Calculated properties

According to EAM (force field), Ti3Co4 (I4/mmm) has a lowest optical phonon at the zone centre (negative if imaginary) of 102.9 cm⁻¹.
At the DFT-PBEsol level, Pd5Sn (Pmmn, No. 59) (on the lattice of Pd5Al) shows an elastic Debye temperature of 325.8 K.
According to DFT-HSE06, CsGeS5Ta (P-1, No. 2) (+2.4% biaxial strain in the (001) plane) has a theoretical band gap of 2.0 eV. In experiments on unstrained CsGeS5Ta (triclinic), the band gap is 1.99 eV.
At the PET-OMat-S (machine-learned potential) level, Cr2Se2Te2Ti (Cm, No. 8) shows a volume of 22 Å³ per atom.
At the DFT-PBEsol level, Ca2CuO2Cl2 (I4/mmm) shows a formation energy of -2.1 eV per atom.
At the DFT (LDA) level, CaGaLaSn (Amm2, No. 38) shows a formation energy of -0.7 eV per atom.
At the DFT-r2SCAN level, WIr2Co (Ama2) shows a formation energy of -0.2 eV per atom.
According to BLYP, MoRu3 (Pmm2, No. 25) has a density of states within about 0.2 eV of the Fermi level of 0.932 states/eV per atom and a mean Fermi velocity of 4.567 10⁵ m/s.
According to GFN1-xTB (tight binding), hexagonal-diamond Ge (+1.5% shear strain between [0001] and [1-100]) has an energy relative to the unstrained cell of 0.463 meV/atom and a shear stress of 0.402 GPa.
According to DFT-r2SCAN, ordered Cd0.8Hg0.2Te0.4Se0.6 (Cm, No. 8) (-1.5% biaxial strain in the (100) plane) has a volume of 31 Å³ per atom.
According to DFT-HSE06, ordered Mg0.25Cd0.25Hg0.5Se (Amm2, No. 38) has an energy relative to the I-42m order of 1.063 meV/atom.
At the DFT-PBEsol level, B2 SnTe shows a volume of 28 Å³ per atom. In the lab, SnTe (Fm-3m) shows a volume of 31.11 Å³/atom (diffraction).
At the N12 level, BaCu2TiS4 (I222) (remark: doubtful) shows a mean electronic relative permittivity of 7.256 and a long-wavelength refractive index (mean over directions) of 2.694.
At the DFT (LDA) level, HfS6SnTi (P3m1, No. 156) shows a theoretical smallest direct gap of 0.518 eV.
At the MACE-MPA-0 (machine-learned potential) level, RhV5Zn2 (P-4m2, No. 115) shows a shear modulus (Hill average) of 55.12 GPa, a Young's modulus (Hill average) of 146.8 GPa, an elastic constant C11 of 238.4 GPa, an elastic constant C12 of 75.98 GPa, an elastic constant C13 of 105.4 GPa and an elastic constant C33 of 264.9 GPa.
At the r2SCAN+D3(BJ) level, CsNa2P (Pmmn, No. 59) (remark: doubtful: it includes the strain energy of another functional's geometry) shows a formation energy of -0.4 eV per atom.
At the DFT-PBEsol level, GaHfNbTi (P4mm, No. 99) (on the lattice of HfTiNbSn) shows an elastic constant C13 of 70.86 GPa, an elastic constant C33 of 131.2 GPa, an elastic constant C44 of 50.31 GPa, a Poisson's ratio (Hill average) of 0.323, a longitudinal speed of sound in a polycrystal of 4.023 km/s and a transverse speed of sound in a polycrystal of 2.059 km/s.
According to DFT-PBEsol, Ba2SiGeTe6 (P-1) (P-1 order with 0% unlike pairs) has an energy relative to the P1 order of -1.117 meV/atom.
At the optB88-vdW level, MoPdSe4 (P2_1/c, No. 14) shows a density of states within about 0.4 eV of the Fermi level of 0.603 states/eV per atom.
According to DFT-r2SCAN, TiGeO4 (P21/c) has a lattice constant a of 5.382 Å, a lattice constant b of 4.495 Å, a lattice constant c of 5.356 Å, a density of 5.154 g/cm³, a mean distance to the nearest neighbour of 1.898 Å and a β of the conventional cell of 113.4 °.
At the GW (G₀W₀@PBE) level, Na4HgP2 (R-3m) (+1.5% uniaxial strain along [0001]) shows a theoretical band gap of 1.8 eV.
At the DFT-PBEsol level, NiPd (Pmma) (at 9 GPa) shows a lattice constant a of 4.207 Å, a lattice constant b of 2.643 Å, a lattice constant c of 4.366 Å, a density of 11.30 g/cm³, a mean distance to the nearest neighbour of 2.513 Å and a mean distance from the Pd site to its 12 nearest neighbours of 2.587 Å.
At the DFT-HSE06 level, Br2IRb (R-3m, No. 166) (-1.2% uniaxial strain along [0001]) shows a theoretical band gap of 3.1 eV.
At the PBEsol+D3 level, B2 OSr shows an electron effective mass of 0.47 electron masses. When OSr (Fm-3m) is measured, the electron mass is 0.77 m_e (polaron, Hall mobility).